formula & symmetry & case & functional & result & expt. \\
\hline
CaRb2H4 & I4/mmm & - & r2SCAN & unit-cell parameter a 4.484 angstrom; unit cell dimension c 14.78 angstrom; D_calc 2.403 g/cm3; average nearest-neighbour interatomic distance 2.449 angstrom; shortest Rb nearest-neighbour distance 2.901 angstrom; longest Rb bond length in the first coordination shell 3.173 angstrom & a = 4.507, c = 14.863 Å (diffraction) \\
rhombohedral barium titanium oxide & - & (0001) biaxial strain, ε = -1.5% & PBEsol & unit-cell parameter a 5.573 angstrom; unit cell dimension c 6.993 angstrom; D_calc 6.177 g/cm3; average nearest-neighbour interatomic distance 2.066 angstrom; shortest Ba nearest-neighbour distance 2.773 angstrom; longest Ba bond length in the first coordination shell 2.892 angstrom & unstrained BaTiO3 (P4mm): density 6.08 g/cm³; unstrained BaTiO3 (R3m): a = 5.654, c = 6.954 Å (diffraction) \\
cubic CsSnBr3 & Pm-3m & at 0.5 GPa & PBE & unit-cell parameter a 5.849 angstrom; D_calc 4.078 g/cm3; average nearest-neighbour interatomic distance 3.167 angstrom; ⟨d⟩ from the Sn site to its 6 NNs 2.924 angstrom & CsSnBr3 (Pm-3m) at ambient pressure: a = 5.804 Å (powder, 300 K) \\
3R-gallium monoselenide & - & - & PBE+D3(BJ) & unit-cell parameter a 3.773 angstrom; unit cell dimension c 23.77 angstrom; D_calc 5.056 g/cm3; average nearest-neighbour interatomic distance 2.460 angstrom; shortest Ga nearest-neighbour distance 2.444 angstrom; longest Ga bond length in the first coordination shell 2.477 angstrom & a = 3.755, c = 23.91 Å (γ (3R)); GaSe (phase not stated): density 5.03 g/cm³ (298 K) \\
Zn2CdMgO4 & Pmm2 & (100) biaxial strain, ε = -2% & LDA & unit-cell parameter a 3.335 angstrom; length of lattice vector b 6.464 angstrom; unit cell dimension c 4.507 angstrom; D_calc 5.666 g/cm3; average nearest-neighbour interatomic distance 1.962 angstrom; shortest O nearest-neighbour distance 1.931 angstrom & - \\
Zr3GeO8 & Pmmm & +2% uniaxial strain along [010] & r2SCAN & unit-cell parameter a 3.150 angstrom; length of lattice vector b 6.849 angstrom; unit cell dimension c 6.817 angstrom; D_calc 5.356 g/cm3; average nearest-neighbour interatomic distance 2.036 angstrom; shortest Zr nearest-neighbour distance 2.065 angstrom & - \\
WMoN2 & P3m1 & - & PBEsol & unit-cell parameter a 2.833 angstrom; unit cell dimension c 11.41 angstrom; D_calc 12.89 g/cm3; average nearest-neighbour interatomic distance 2.145 angstrom; shortest W nearest-neighbour distance 2.120 angstrom; longest W bond length in the first coordination shell 2.229 angstrom & - \\
marcasite-type RuAs2 & Pnnm & -0.75% uniaxial strain along [010] & PBEsol & unit-cell parameter a 5.446 angstrom; length of lattice vector b 6.125 angstrom; unit cell dimension c 2.967 angstrom; D_calc 8.419 g/cm3; average nearest-neighbour interatomic distance 2.424 angstrom; shortest Ru nearest-neighbour distance 2.424 angstrom & RuAs2 (Pnnm): a = 5.41, b = 6.17 Å (on the paper's own axes); unstrained RuAs2 (anduoite (marcasite type), Pnnm): density 8.25 g/cm³ \\
L10 NiCu & P4/mmm & - & PBE & unit-cell parameter a 2.504 angstrom; unit cell dimension c 3.607 angstrom; D_calc 8.977 g/cm3; average nearest-neighbour interatomic distance 2.504 angstrom; shortest Ni nearest-neighbour distance 2.504 angstrom; longest Ni bond length in the first coordination shell 2.527 angstrom & - \\
PtCrO2 & C2/m & - & PBEsol & unit-cell parameter a 4.819 angstrom; length of lattice vector b 2.914 angstrom; unit cell dimension c 6.308 angstrom; D_calc 10.78 g/cm3; average nearest-neighbour interatomic distance 1.968 angstrom; lattice parameter β (conventional cell) 103.9 degrees & - \\
Sc2YLaO6 & Cm & +2.25% [100] uniaxial strain & r2SCAN & unit-cell parameter a 13.77 angstrom; length of lattice vector b 3.497 angstrom; unit cell dimension c 6.357 angstrom; D_calc 5.089 g/cm3; average nearest-neighbour interatomic distance 2.104 angstrom; shortest Y nearest-neighbour distance 2.224 angstrom & - \\
AlSc3N4 & C2/m & - & PBEsol & unit-cell parameter a 10.24 angstrom; length of lattice vector b 3.093 angstrom; unit cell dimension c 5.374 angstrom; D_calc 4.312 g/cm3; average nearest-neighbour interatomic distance 2.157 angstrom; lattice parameter β (conventional cell) 99.55 degrees & - \\
C & Fd-3m & - & r2SCAN & unit-cell parameter a 3.560 angstrom; D_calc 3.536 g/cm3; average nearest-neighbour interatomic distance 1.542 angstrom; minimum pair distance r_min around C sites 1.542 angstrom & a = 3.567 Å (diamond, 298 K, natural specimen, X-ray diffraction), density 3.5 g/cm³ (diamond, CVD) \\
W2GeSi3 & Imma & at 1.5 GPa & PBE & unit-cell parameter a 4.596 angstrom; length of lattice vector b 9.205 angstrom; unit cell dimension c 7.950 angstrom; D_calc 10.36 g/cm3; average nearest-neighbour interatomic distance 2.611 angstrom; shortest W nearest-neighbour distance 2.597 angstrom & - \\
Pb4Pt & P4/nbm & - & PBEsol & unit-cell parameter a 6.724 angstrom; unit cell dimension c 5.896 angstrom; D_calc 12.76 g/cm3; average nearest-neighbour interatomic distance 2.901 angstrom & a = 6.664, c = 5.978 Å (diffraction) \\
ZrO2 & Pca21 & - & PBEsol & unit-cell parameter a 5.258 angstrom; length of lattice vector b 5.054 angstrom; unit cell dimension c 5.073 angstrom; D_calc 6.070 g/cm3; average nearest-neighbour interatomic distance 2.068 angstrom; minimum pair distance r_min around Zr sites 2.037 angstrom & a = 5.26, b = 5.068, c = 5.077 Å (diffraction, on the paper's own axes); ZrO2 (baddeleyite, P21/c): density 5.826 g/cm³ \\